Computed values

## Mg3Al2Ge3P8 (#81)
derived from HSE06, and from the study of doping limits (r2SCAN, against HSE06's band edges) results
energy span from the hole-doping limit to the electron-doping limit: 0.28 eV

## α-Pb3V2O8 (C2)
r2SCAN meta-GGA results
bulk modulus: 38 GPa

## Ca4IrGa12 (#229)
r2SCAN meta-GGA results
net magnetic moment μ: 0.00 μB/atom

## NiAs-type MgS (P63/mmc), ion: Mn2+
r2SCAN+U, scaled to measurement results
photoluminescence (PL) emission energy of divalent manganese from r2SCAN with a Hubbard U correction: 1.77 eV

## V2O5 (I4/m)
r2SCAN meta-GGA results
atomic volume: 16.9 Å^3/atom
observed: V2O5 (Pmmn): volume 12.91 Å³/atom (diffraction)

## LiZn8GaSe2S8 (#10)
r2SCAN+rVV10 results
mass per unit volume: 4.20 g/cm3
decomposition energy ΔEd (compound minus competing phases): 38 meV atom⁻¹
cohesive energy (E_coh): 3.36 eV atom⁻¹

## Sr2TaN3 (#15), neutral N-site vacancy
r2SCAN+rVV10 results
change in net magnetic moment per vacancy: 1 Bohr magnetons

## C4H2BN (#160)
r2SCAN+rVV10 results
shear modulus μ: 95 GPa
Young's modulus E: 228 GPa

## RuSbI (P213), (221) surface
r2SCAN+rVV10 results
remark: may be polar
surface energy γ: 1.16 J/m2

## Li4Ba3Cu2Ge2SiS12 (C2)
r2SCAN meta-GGA results
mass per unit volume: 3.49 g/cm3
decomposition energy ΔEd (compound minus competing phases): 7 meV atom⁻¹

## Cs5Th4Ir12Si8B4 (Cmmm)
r2SCAN+rVV10 results
bulk modulus: 28 GPa

## Rb2PtH4 (#136)
r2SCAN meta-GGA results
shear modulus μ: 7 GPa
Young's modulus E: 18 GPa